WC gives CoAl3 [P4/mmm] (+2.4% uniaxial strain along [100], other dimensions held) a density of states within about 0.2 eV of the Fermi level of 0.487 states/eV per atom and a mean Fermi velocity of 5.515 10⁵ m/s.

DFT (PBE) gives ZrTaSi2 [Pmmn] a density of states within about 0.2 eV of the Fermi level of 0.422 states/eV per atom.

HSE06 hybrid DFT predicts that ordered AlTe₀.₂₅Se₀.₂₅S₀.₅ [P3m1, No. 156] ((0001) plane strained biaxially by +1.5%, remaining dimensions unchanged) has a calculated band gap of 1.29 eV.

DFT (PBE) predicts that In₄TiAlAs₅P [Cm, No. 8] has a net moment of 0.08 μB per atom.

PET-MAD-S 1.6+D3(BJ) (machine-learned potential) predicts that Mg2Ge [Fm-3m] (on the lattice of Mg2Sn) has a bulk modulus of 28 GPa. Experiment gives unstrained Mg2Ge (Fm-3m) a bulk modulus of 54.6 GPa (Voigt average from measured stiffnesses).

DFT (PBEsol) predicts that ordered Ga₀.₅Al₀.₅As [P3m1, No. 156] has a density of 4.484 g/cm³, a mean distance to the nearest neighbour of 2.454 Å, a lattice constant a of 4.000 Å, a lattice constant c of 6.587 Å and a mean distance from the As site to its 4 nearest neighbours of 2.457 Å.

DFT (PBEsol) gives 4H-SiC (under biaxial strain of -1% in the (0001) plane) a lowest optical phonon at the zone centre (negative if imaginary) of 188.3 cm⁻¹ and a mean electronic relative permittivity of 7.173. In the lab, unstrained SiC (4-layer polytype, P63mc) shows an electronic permittivity of 6.56 (in the basal plane, long-wavelength limit of Cauchy fit to measured indices).

PET-OMAD-S (machine-learned potential) predicts that LiPd₂As [Fm3̄m, No. 225] has a volume of 13.8 Å³ per atom.

PET-MAD-S 1.6 (machine-learned potential) predicts that ordered Hf₀.₂₅Zr₀.₂₅Ti₀.₅IrSi [Pm, No. 6] (shear strain of +4.5% between the [100] and [010] directions) has an energy relative to the unstrained cell of 9.055 meV/atom and a shear stress of 4.321 GPa.

GFN1-xTB (tight binding) predicts that beta-Si₃N₄ (under biaxial strain of +1% in the (0001) plane) has a mean electron mass of 1.23 electron masses. Experiment gives Si3N4 (amorphous) an electron mass of 0.5 m_e (film, approximate value).

rVV10 predicts that a free-standing 2D crystal of ordered Hf₀.₅Zr₀.₅Se₂ has a calculated band gap of 0.33 eV.

DFT (PBEsol) gives NiPt [Pm3̄m, No. 221] (fixed NiAl cell) a mean distance to the nearest neighbour of 2.480 Å and a mean distance from the Pt site to its 8 nearest neighbours of 2.480 Å.

MACE-MPA-0 (machine-learned potential) gives Fe₂PtNi [Pmmm, No. 47] a volume of 12.9 Å³ per atom.

DFT (PBEsol) predicts that ZrSi₂CGe₂ [P3m1, No. 156] has an energy of formation of 0.11 eV per atom.

DFT-LDA gives Ca₂HfRuO₆ [I4/m, No. 87] a net moment of 0.20 μB per atom.

r²SCAN+SOC predicts that ordered Ba₀.₅Ca₀.₅TiO₃ [Fm3̄m, No. 225] (under biaxial strain of +0.75% in the (111) plane) has an energy relative to the unstrained cell of 1.650 meV/atom and a mean in-plane stress, positive in tension of 2.865 GPa.

DFT (PBE) predicts that Co₂ZrSi₆ [P3̄m1, No. 164] (under biaxial strain of -2% in the (112̄0) plane) has a strain normal to the (11-20) plane of 1.840 %.

LAK gives ordered Zr₀.₅Ti₀.₅SSe [P3m1, No. 156] (remark: doubtful: it includes the strain energy of another functional's geometry) an energy of formation of -1.44 eV per atom.

PET-MAD-S 1.6 (machine-learned potential) predicts that InAs [P6₃/mmc, No. 194] has a volume of 23.3 Å³ per atom. In the lab, InAs (F-43m) shows a volume of 27.79 Å³/atom (diffraction).

DFT (PBEsol) gives Mn₃PtZn₄ [Cmmm, No. 65] (ferromagnetic configuration) a calculated band gap of 0.00 eV.

DFT (PBE) gives ordered Cd₀.₅Zn₀.₅S [P3m1, No. 156] (under biaxial strain of -1% in the (112̄0) plane) an energy relative to the unstrained cell of 1.303 meV/atom and a mean in-plane stress, positive in tension of -0.902 GPa.

PET-OMAD-S (machine-learned potential) gives InAlS3 [R3c] a volume of 19.3 Å³ per atom.

r2SCAN meta-GGA predicts that RbNiCl₃ [P6₃/mmc, No. 194] has a calculated band gap of 2.17 eV.

HSE06@PBE predicts that ordered Ca₀.₅Sr₀.₅SnO₃ [P4/mmm, No. 123] (under 8 GPa) has a calculated smallest direct gap of 4.078 eV.

PET-OMat-S (machine-learned potential) predicts that wurtzite CdO [P63mc] (+1% biaxial strain in the (11-20) plane) has a volume of 17.2 Å³ per atom. Measurements on unstrained CdO (Fm-3m) find a volume of 12.94 Å³/atom (diffraction).

DFT (PBEsol) gives La₂ZnZrO₆ [Fm3̄m, No. 225] a volume of 13.0 Å³ per atom.

DFT (PBE) predicts that a free-standing 2D crystal of Bi₃SbS₆ (remark: doubtful: it includes the strain energy of another functional's geometry) has an energy of formation of -0.31 eV per atom.

PBE+D3(BJ) predicts that ordered AlP₀.₂₅As₀.₇₅ [Pm, No. 6] has an energy of formation of -0.47 eV per atom.

HSEsol predicts that CsRbMnHgF₆ [P4/nmm, No. 129] has a calculated band gap of 1.83 eV.

MACE-MPA-0 (machine-learned potential) gives SiO2 [C2] a volume of 17.5 Å³ per atom. In experiments on SiO2 (P3221), the volume is 12.58 Å³/atom (298 K, diffraction).

r2SCAN meta-GGA predicts that SrPbO3 [Pm-3m] has a lowest optical phonon at the zone centre (negative if imaginary) of -90.03 cm⁻¹.

r2SCAN meta-GGA predicts that MoW6Co [P-6m2] has a net moment of 0.19 μB per atom.